Calculated properties

Calculations on tetragonal BrIP2Zn4 in I-4 with HLE17 yield a hole effective mass (harmonic mean over directions) of 0.876 mₑ.

Calculations on rhombohedral AgNO3 (silver(I) nitrate) in R-3c with r²SCAN yield an average volume per atom of 13.1 Å³/atom. As measured, AgNO3 (Pbca) has a volume of 12.97 Å³/atom (diffraction).

With PBEsol, we obtain for monoclinic AsCd2Ge2P3 in C2 (uniaxial [100] strain of +2%) an average volume per atom of 23.0 Å³/atom.

With HSE06, we obtain for monoclinic BaMnOS in P21/m (+1% biaxial strain parallel to (010)) a lattice parameter a of 4.130 Å, a lattice parameter b of 6.136 Å, a cell length c of 6.859 Å, a density of 4.814 g/cm3, an average nearest-neighbor distance of 2.340 Å and a min. Mn–1NN distance of 1.987 Å.

With r²SCAN, we obtain for trigonal Al2BP3 in P3m1 (P = 3 GPa) a computed smallest direct gap of 1.656 eV.

With r²SCAN, we obtain for tetragonal Al3Ni2Ru in P4/mmm an electron-phonon resistivity at 300 K of 9.0 μΩ cm.

Calculations on trigonal AuRhSn2 in P-3m1 with PBEsol yield a density of states within about 0.2 eV of the Fermi energy of 0.433 states/eV per atom, an arithmetic mean of the Voigt and Reuss shear moduli of 38.37 GPa, a polycrystalline Young's modulus (Hill) of 104.3 GPa, an elastic stiffness constant C11 of 155.3 GPa, an elastic stiffness constant C12 of 113.1 GPa and an elastic stiffness constant C13 of 83.69 GPa.

Calculations on cubic PtRuScZr in F-43m with HSE06 yield an average volume per atom of 17.4 Å³/atom.

Calculations on K2PbBiSb in Ima2 with r²SCAN yield an enthalpy of formation of -0.34 eV/atom.

Calculations on Sc2Se3 in P-3m1 with PET-MAD-S 1.6+D3(BJ) (machine-learned potential) yield a B_0 of 37 GPa.

With PET-MAD-S 1.6 (machine-learned potential), we obtain for chalcopyrite copper indium sulfide (+3% biaxial strain parallel to (001)) a lowest optical phonon frequency at Γ (imaginary shown as negative) of 68.68 cm-1.

With HSE06, we obtain for rhombohedral Cd4S6SeZn3 in R3m (ε_biax = +1% in the (0001) plane, all other strains zero) (remark: without LO-TO splitting) a top zone-centre optical mode of 325 cm-1.